We ran HSE06 on α-AgGaO2 (R-3m) and found that its mean atomic volume is 12.1 Å³/atom. In experiments on AgGaO2 (Pna21), the volume is 13.59 Å³/atom (293 K, diffraction). We ran WC on NbPd2Sn (No. 225) and found that its formation enthalpy is -0.33 eV per atom. We ran PET-OMat-S (machine-learned potential) on ordered Ba0.25Sr0.75AgP0.5As0.5 (No. 8) and found that its transverse sound velocity v_t of the polycrystalline aggregate is 2.317 km s⁻¹ and its Debye temperature from elastic constants is 260.5 K. We ran TM on khatyrkite (Al2Cu) and found that its mean density of states in a window of roughly ±0.2 eV centred on E_F is 0.336 states/eV per atom. When CHf3N3Zr (No. 221) is calculated with PET-OMAD-S (machine-learned potential), the speed of sound (longitudinal, polycrystalline) is 6.190 km s⁻¹, the transverse sound velocity v_t of the polycrystalline aggregate is 3.640 km s⁻¹ and the Debye temperature from elastic constants is 529.5 K. When rhombohedral LaGaO3 (R-3c) (+3.6% biaxial strain in the (0001) plane) is calculated with r²SCAN, the unit-cell parameter a is 5.730 Å, the lattice constant c is 13.07 Å, the calculated density is 6.880 g/cm3, the mean nearest-neighbour (NN) spacing is 2.109 Å, the shortest La–neighbor distance in the first coordination shell is 2.468 Å and the d_max from La to its first coordination shell is 2.468 Å. Experimentally, unstrained LaGaO3 (high-temperature, LaAlO3 type, R-3c) has a = 5.579, c = 13.54 Å (high-temperature phase, hexagonal axes). Experimentally, unstrained LaGaO3 (perovskite, Pnma) has a density of 7.208 g/cm³ (from unit-cell volume). We ran M06-2X on Al4Ga2P3Sb3 (No. 115) and found that its computed direct band gap is 3.296 eV. When Sr2TeBr2 (R-3m) (+2.25% uniaxial strain along [0001], other dimensions held) is calculated with LDA (remark: without LO-TO splitting), the ω_max(Γ) is 162 cm⁻¹. We ran r²SCAN on NiAs-type PtSn (biaxial ε_∥ = +1.6%, (11-20) plane) and found that its lowest ω_opt(Γ) (< 0 if imaginary) is 70.79 cm⁻¹. We ran LDA on α-Bi2Se3 (-1.5% [0001] uniaxial strain) and found that its strain energy E_s is 0.848 meV atom⁻¹ and its uniaxial stress (+ tensile, − compressive) is -0.678 GPa. We ran PBEsol on Au2BiCu2Sn (No. 107) (remark: without LO-TO splitting) and found that its ω_max(Γ) is 192 cm⁻¹. We ran SevenNet-l3i5 (machine-learned potential) on AgCoIrNi (No. 25) (+1% uniaxial deformation along [010], cell otherwise fixed) (remark: without LO-TO splitting) and found that its ω_max(Γ) is 258 cm⁻¹. We ran rigid-ion Morse (force field) on ordered Ba0.5Ca0.5Ge2O5 (No. 1) (remark: doubtful) and found that its Debye temperature from elastic constants is 411.2 K. We ran Stillinger-Weber (force field) on ordered Hg0.2Zn0.8Se0.4Te0.6 (No. 160) (-1.2% [11-20] uniaxial strain) and found that its mean atomic volume is 26.8 Å³/atom. We ran PBEsol on LaZnSi (P4/nmm) (remark: without LO-TO splitting) and found that its ω_max(Γ) is 272 cm⁻¹. We ran PBEsol on ordered Mg0.5Zn0.5O (No. 129) (pressurized to 4.5 GPa) and found that its mean atomic volume is 9.3 Å³/atom. When Pt7Zr (No. 225) is calculated with GFN1-xTB (tight binding), the mean atomic volume is 18.2 Å³/atom. When InS3Sc (No. 161) (in the unit cell of ScBiS3) is calculated with PBEsol, the computed band gap is 1.47 eV. We ran HSE06 on Zr8Fe3Ni (P422) and found that its formation enthalpy is 0.15 eV per atom. We ran rigid-ion Morse (force field) on GeO2 (I41/amd) and found that its lowest ω_opt(Γ) (< 0 if imaginary) is 240.2 cm⁻¹. When C4HfNbW2 (No. 65) is calculated with HSE03, the computed band gap is 0.00 eV. We ran PBEsol on Hf3Se (Cmcm) and found that its mean atomic volume is 19.5 Å³/atom. We ran r²SCAN on AuCuRb2Se2 (No. 12) (+2% uniaxial deformation along [001], cell otherwise fixed) and found that its static dielectric constant is 7.5. We ran optB88-vdW on CaInZn2 (No. 225) (remark: doubtful) and found that its average v_F is 10.49 10⁵ m/s.